Simulation summary

LaPtGe2Sn (I4mm) was studied in DFT (PBEsol) (remark: without LO-TO splitting), where its ω_max(Γ) equals 230 cm^-1. CdZnIn4O8 (R3m) was studied in PET-MAD-S 1.6 (machine-learned potential) (remark: without LO-TO splitting), where its ω_max(Γ) equals 629 cm^-1. Within r2SCAN+D3(BJ), BSeCl (Amm2) (remark: without LO-TO splitting) is found to have an ω_max(Γ) of 989 cm^-1. Rb2AuBr (P4/mmm) was studied in PET-OMat-S (machine-learned potential) (remark: without LO-TO splitting), where its ω_max(Γ) equals 98 cm^-1. Within DFT (PBEsol), CaRuGa2 (P4/mmm) (remark: without LO-TO splitting) is found to have an ω_max(Γ) of 227 cm^-1. Within DFT (PBEsol), HfPbSi2CGe3 (Cm) (remark: without LO-TO splitting) is found to have an ω_max(Γ) of 702 cm^-1. Within DFT (PBEsol), Ca3Ga3Ge2SbO14 (P321) (remark: without LO-TO splitting) is found to have an ω_max(Γ) of 800 cm^-1. SnTi2Te6 (P-31m) was studied in HSE06+D3(BJ) (remark: without LO-TO splitting), where its ω_max(Γ) equals 280 cm^-1. Within HSEsol, tetragonal iron disilicide (-1% axial strain in the [001] direction) (remark: without LO-TO splitting) is found to have an ω_max(Γ) of 609 cm^-1. Within DFT-LDA, Ca2AgSi (Fm-3m) (remark: without LO-TO splitting) is found to have an ω_max(Γ) of 230 cm^-1. MgZn4Se3Te2 (Cm) was studied in PET-MAD-S 1.6 (machine-learned potential) (remark: without LO-TO splitting), where its ω_max(Γ) equals 296 cm^-1. Within HSE06+D3, CuC2N3 (Cmcm) (+1% biaxial strain in the (010) plane) (remark: without LO-TO splitting) is found to have an ω_max(Γ) of 2496 cm^-1. In the lab, unstrained CuC2N3 (Cmcm) shows a highest zone-centre phonon of 2294 cm⁻¹ (powder, Raman and infrared spectroscopy). LuAl (Pm-3m) (+0.8% axial strain in the [001] direction) was studied in DFT (r2SCAN) (remark: without LO-TO splitting), where its ω_max(Γ) equals 243 cm^-1. Within DFT (r2SCAN), KAu2PSe4 (I222) (under 1.5 GPa pressure) (remark: without LO-TO splitting) is found to have an ω_max(Γ) of 421 cm^-1. Within DFT (PBEsol), FrFeF6 (R-3) (remark: without LO-TO splitting) is found to have an ω_max(Γ) of 663 cm^-1. V3B4 (Immm) was studied in hybrid DFT (HSE06) (remark: without LO-TO splitting), where its ω_max(Γ) equals 935 cm^-1. YScN2 (P3m1) was studied in PET-OMat-S (machine-learned potential) (remark: without LO-TO splitting), where its ω_max(Γ) equals 590 cm^-1. TaRhNiLi (I-4m2) was studied in hybrid DFT (HSE06) (remark: without LO-TO splitting), where its ω_max(Γ) equals 496 cm^-1. Within DFT (r2SCAN), LaYBi2 (R-3m) (-0.5% equibiaxial strain in (10-10)) (remark: without LO-TO splitting) is found to have an ω_max(Γ) of 160 cm^-1. Sc3CuGaAl2Ge2 (Amm2) was studied in PET-OMat-S (machine-learned potential) (remark: without LO-TO splitting), where its ω_max(Γ) equals 320 cm^-1. Within DFT (PBEsol), TaW5Nb2 (I4/mmm) (remark: without LO-TO splitting) is found to have an ω_max(Γ) of 265 cm^-1. Within DFT (PBEsol), TiCoGe (P63/mmc) (remark: without LO-TO splitting) is found to have an ω_max(Γ) of 352 cm^-1. CuCdAlS3 (Cm) was studied in PET-OMAD-S (machine-learned potential) (remark: without LO-TO splitting), where its ω_max(Γ) equals 457 cm^-1. Na3TaS2Se2 (Fmm2) was studied in PET-OMAD-S (machine-learned potential) (remark: without LO-TO splitting), where its ω_max(Γ) equals 426 cm^-1. Within SG4, B2 CoGa (Pm-3m) (+2% uniaxial deformation along [001], cell otherwise fixed) (remark: without LO-TO splitting) is found to have an ω_max(Γ) of 240 cm^-1. MnCo2Ge (Fm-3m) (+0.8% axial strain in the [111] direction) was studied in hybrid DFT (HSE06) (remark: without LO-TO splitting), where its ω_max(Γ) equals 279 cm^-1. SrGeNb2O8 (C2/m) was studied in N12 (remark: without LO-TO splitting), where its ω_max(Γ) equals 925 cm^-1. Sr4SnSe5 (R-3m) was studied in DFT-LDA (remark: without LO-TO splitting), where its ω_max(Γ) equals 202 cm^-1. Within DFT-LDA, Pb2ZnO2Cl2 (C2/m) (remark: without LO-TO splitting) is found to have an ω_max(Γ) of 577 cm^-1. Within DFT (PBEsol), TaRh3 (P63/mmc) (remark: without LO-TO splitting) is found to have an ω_max(Γ) of 254 cm^-1. Within r2SCAN+D3(BJ), antimonselite (diantimony triselenide) (remark: without LO-TO splitting) is found to have an ω_max(Γ) of 232 cm^-1. When it is measured, the highest zone-centre phonon is 213.3 cm⁻¹ (orthorhombic Pbnm, single crystal, Raman spectroscopy). Within r2SCAN+D3(BJ)-ATM, InAl4Sb5 (I-4m2) (-2.4% equibiaxial strain in (001)) (remark: without LO-TO splitting) is found to have an ω_max(Γ) of 352 cm^-1.